DFT results

Compound	Space group	System	Method	Remark	Result	expt.
LuScO3	Pnma	(100) surface, 8.4 Å film	vdW-DF-cx	-	ionization potential 5.8 eV	-
orthorhombic Cu4Ag5	Fmm2, no. 42	(010) slab, 11.8 Å film	HSE12	-	work function 4.1 eV	-
cubic RhFe4Ta	F-43m, no. 216	-	HSE06	-	density of states within about 0.4 eV of the Fermi level 0.579 states/eV per atom; spin polarisation near the Fermi level -39.60 %; largest spin moment on one atom 2.882 μB	-
LaPd2GaGe	P4/nmm	-	PBEsol	without LO-TO splitting	top optical phonon 229 cm⁻¹	-
rhombohedral HfMnF6	R-3, no. 148	-	HSE06	doubtful	energy of formation -3.6 eV per atom	-
Sr2SnO4	P42/ncm	P substituting for O (site 2 of 3), 1 in 16	r2SCAN+rVV10	-	computed widest gap near the Fermi level 1.199 eV; computed gap between filled and empty levels 0.083 eV	undoped Sr2SnO4 (Cmce): optical gap 4.6 eV (roughly, at an unstated temperature, by optical absorption)
monoclinic Cu8Pt2Rh	C2/m, no. 12	(100) slab, 12.7 Å film	HSE06	-	density of states within about 0.2 eV of the Fermi level 0.243 states/eV per atom	-
monoclinic MoTa3	P2_1/m, no. 11	(010) slab, 9.2 Å film	r²SCAN	-	mean distance to the nearest neighbour 2.696 Å; distance between the film's outermost nuclei 6.881 Å; shortest distance between two atoms 2.678 Å	-
orthorhombic In5As4Sb	Imm2, no. 44	-	PET-OMAD-S (machine-learned potential)	-	shear modulus (Hill average) 23.45 GPa; Young's modulus (Hill average) 60.80 GPa; Poisson's ratio (Hill average) 0.296; Vickers hardness (empirical estimate) 3.541 GPa; longitudinal speed of sound in a polycrystal 3.799 km/s; transverse speed of sound in a polycrystal 2.043 km/s	-
A15 V3Pt	Pm-3n	Co substituting for Pt, 1 in 8	HSE06	doubtful: it includes the strain energy of another functional's geometry	substitution energy 2.0 eV	-
tetragonal Cu2SrSiS4	I-42m, no. 121	(100) slab, 15.3 Å film	HSE06	-	ionization potential 5.6 eV	-
rhombohedral SnGeSeTe	R3m, no. 160	(11-20) slab, 10.5 Å film	PBEsol	-	surface energy 0.4 J/m²	-